Experiment gives NbRu (P4/mmm) a volume of 15.88 Å³/atom (diffraction). We ran r2SCAN+rVV10 on orthorhombic NbRu in Pmmn and found that its volume is 16.1 Å³/atom. We ran r2SCAN+D4 on Na2Ag2ThS4 in C2/m and found that its mean electron effective mass is 0.35 m_e. We ran r2SCAN+rVV10 on orthorhombic TaNbCN in Imm2 (on the lattice of TaMoCN) and found that its calculated band gap is 0.00 eV. We ran HSE on rhombohedral NbInO2 in R-3m and found that its formation energy is -1.67 eV/atom. When trigonal LaZrBiO6 in P312 (on the lattice of LaZrSbO6) is calculated with GGA-PBEsol, the calculated band gap is 2.14 eV. When LiGaSi2O6 in C222 is calculated with HSE, the density is 2.838 g/cm³, the mean distance to the nearest neighbour is 1.668 Å, the lattice constant a is 5.303 Å, the lattice constant b is 9.198 Å, the lattice constant c is 5.490 Å and the mean distance from the Ga site to its 4 nearest neighbours is 1.824 Å. We ran GGA-PBEsol on hexagonal NaLa2C3O9F in P-6m2 and found that its lowest optical phonon at the zone centre (negative if imaginary) is 68.09 cm⁻¹, its mean electronic relative permittivity is 3.204, its long-wavelength refractive index (mean over directions) is 1.790 and its birefringence (extraordinary less ordinary index) is -0.204. When cubic NiCo3 in Pm-3m is calculated with r²SCAN (remark: without LO-TO splitting), the highest zone-center phonon frequency is 262 cm-1. We ran PET-OMAD-S (machine-learned potential) on monoclinic ordered InTa0.5Nb0.5O4 in P2 (+0.75% biaxial strain in the (010) plane) and found that its volume is 12.2 Å³/atom. We ran r²SCAN on rhombohedral K2RbErI6 in R3 and found that its volume is 49.2 Å³/atom. We ran rev-vdW-DF2 on orthorhombic NbMo2Al in Ama2 and found that its density of states within about 0.2 eV of the Fermi level is 0.698 states/eV per atom. When LuMoO4Cl in P-1 is calculated with HSE, the calculated smallest direct gap is 4.565 eV. We ran r²SCAN on rhombohedral Ga5N2As2Sb in R3m and found that its volume is 19.0 Å³/atom. When orthorhombic Sc4Bi2AsTe in Cmmm is calculated with PET-OMat-S (machine-learned potential), the volume is 25.3 Å³/atom. When rhombohedral CdSiF6 in R-3 (-1% biaxial strain in the (10-10) plane) is calculated with GGA-PBEsol, the energy relative to the unstrained cell is 0.522 meV/atom and the mean in-plane stress, positive in tension is -0.657 GPa. When trigonal NaTlS in P3m1 is calculated with AFQMC, the cohesive energy is 2.921 eV/atom.